{"formula": "B₆N₅P", "sg": "Pmm2", "xc": "r²SCAN+D3(BJ)", "calculated largest energy gap near the Fermi level [eV]": 0.628, "calculated gap between the highest occupied and lowest unoccupied levels [eV]": 0.628}
{"formula": "Ti₃Ru (010)", "sg": "Immm", "case": "8.9-Å-thick slab", "xc": "DFT (LDA)", "surface energy σ [J m⁻²]": 2.34}
{"formula": "Bi₂Sb₄S₃Te₆", "sg": "Cm", "xc": "PET-OMat-S+D3(BJ) (machine-learned potential)", "remark": "without LO-TO splitting", "highest Γ-point phonon frequency [cm-1]": 226}
{"formula": "AlB₂", "sg": "P6/mmm", "case": "Sn_{Al}, site fraction 1/8", "xc": "HSEsol", "density of electronic states g(E) within roughly 0.4 eV on either side of the Fermi level [states/eV per atom]": 0.123}
{"formula": "Rh₄Ni₅ (100)", "sg": "I4/mmm", "case": "15.5-Å-thick slab", "xc": "r²SCAN+rVV10", "workfunction [eV]": 4.39}
{"formula": "Mg₃Y₃PdCuGa", "sg": "P-6", "case": "Cd_{Cu}, 16.7% Cd-doped", "xc": "vdW-DF-cx", "density of electronic states g(E) within roughly 0.4 eV on either side of the Fermi level [states/eV per atom]": 0.728}
{"formula": "double perovskite MgLa₂GeO₆", "case": "Hf_{Mg}, site fraction 1/4", "xc": "SOGGA", "remark": "doubtful: the moment doesn't fit the electron count, so bands are partly filled on this k-mesh", "total spin moment per cell [μ_B]": 1.515, "highest spin magnetic moment among all atomic sites [μ_B]": 0.493}
{"formula": "Mg₄NiAu₂ (10-10)", "sg": "R-3m", "case": "5.2-Å-thick slab", "xc": "DFT-HSE06", "density of electronic states g(E) within roughly 0.2 eV on either side of the Fermi level [states/eV per atom]": 0.361}
{"formula": "beta-BaZrF₆", "xc": "DFT-r2SCAN", "average volume per atom [Å^3/atom]": 15.0, "experiment": "volume 15.02 Å³/atom (293 K, diffraction)"}
{"formula": "chalcopyrite BeGeAs₂ (110)", "case": "11.4-Å-thick slab", "xc": "TASK", "ionization energy [eV]": 5.23}
{"formula": "TiCl₂", "sg": "Fmm2", "case": "Zr_{Ti}, site fraction 1/12", "xc": "rev-vdW-DF2", "ΔE_sub [eV]": -0.34}
{"formula": "Sc₄FeZn₃ (110)", "sg": "P4/mmm", "case": "11.3-Å-thick slab", "xc": "DFT-r2SCAN", "remark": "doubtful", "workfunction [eV]": 3.77}
{"formula": "InGaS₂Se", "sg": "Cmc2₁", "xc": "rVV10", "lowest optical phonon frequency at Γ (imaginary shown as negative) [cm-1]": 36.41}
{"formula": "K2NiF4-type Ba₂ZrO₄", "case": "Gd_{Zr}, site fraction 1/5", "xc": "DD-RSH-CAM", "calculated largest energy gap near the Fermi level [eV]": 3.288, "total spin moment per cell [μ_B]": 6, "highest spin magnetic moment among all atomic sites [μ_B]": 6.851}
{"formula": "CdSn5Te6", "sg": "C2/m", "xc": "DFT-PBEsol", "calculated gap between the highest occupied and lowest unoccupied levels [eV]": 0.000}
{"formula": "Ti₂Si₃C₅", "sg": "Cm", "xc": "optB88-vdW", "remark": "doubtful: it includes the strain energy of another functional's geometry", "E_f [eV atom⁻¹]": -0.19}
{"formula": "ZrPdIn₂ (110)", "sg": "Cmcm", "case": "8.1-Å-thick slab", "xc": "DFT-HSE06", "density of electronic states g(E) within roughly 0.2 eV on either side of the Fermi level [states/eV per atom]": 0.389}
{"formula": "Sc₄GeS₃", "case": "film, in (100) orientation,, approximately 8 Å thick, with Ce on the outermost Sc sites", "xc": "DFT-PBEsol", "calculated band gap [eV]": 0.00}
{"formula": "B₄PAs₂Sb", "sg": "Pmm2", "xc": "DFT-HSE06", "calculated largest energy gap near the Fermi level [eV]": 1.259, "calculated gap between the highest occupied and lowest unoccupied levels [eV]": 1.259}
{"formula": "ordered Mg₀.₅Cd₀.₅S₀.₅Se₀.₅", "sg": "Pm", "case": "Br_{S} (next to 3 Cd and 1 Mg), site fraction 1/8", "xc": "DFT-r2SCAN", "unit-cell edge length a [Å]": 5.951, "b [Å]": 4.213, "c-axis lattice parameter [Å]": 8.420, "avg. dopant–NN distance (4 neighbors) [Å]": 2.849, "relative change in volume per atom [%]": 2.762}
{"formula": "Ag2Cu3NiSn2", "sg": "Pmm2", "case": "neutral Cu-on-Sn antisite (site 1 of 2), 32-atom cell", "xc": "DFT-HSE06", "density of electronic states g(E) within roughly 0.4 eV on either side of the Fermi level [states/eV per atom]": 0.284}
{"formula": "Pd₅Au (100)", "sg": "C2/m", "case": "11.3-Å-thick slab", "xc": "AM05", "workfunction [eV]": 5.22}
{"formula": "Sr₂CaIr", "sg": "Pnma", "xc": "DFT-r2SCAN", "unit-cell edge length a [Å]": 7.901, "b [Å]": 9.860, "c-axis lattice parameter [Å]": 6.902}
{"formula": "NbMo₂C₃", "sg": "P-62c", "xc": "SevenNet-l3i5 (machine-learned potential)", "bulk modulus B [GPa]": 293}